Q: What does PBEsol+D3(BJ) give for w-boron nitride [P6_3mc, hexagonal]?
A: The calculated direct band gap is 8.191 eV.
In the lab, BN (hexagonal (h-BN), P63/mmc) shows a smallest direct gap of 6.45 eV (film, doped, 300 K, photocurrent excitation spectroscopy).

Q: What does HSE06 hybrid DFT give for CuAu-ordered GaInSb2?
A: The calculated direct band gap is 0.324 eV.
Experiment gives Ga0.5In0.5Sb (alloy, F-43m) a band gap of 0.34 eV.

Q: What does HSE06 hybrid DFT give for Bi4SeTe5 [R-3m, rhombohedral] (-1.6% uniaxial strain along [1-100])?
A: The calculated direct band gap is 0.732 eV.

Q: What does DD-PBE0 give for hexagonal dilithium peroxide (-0.8% biaxial strain in the (10-10) plane)?
A: The calculated direct band gap is 5.884 eV.
When unstrained LiO (P63/mmc) is measured, the optical gap is 3.0 eV (powder, 295 K, UV/Vis diffuse reflectance).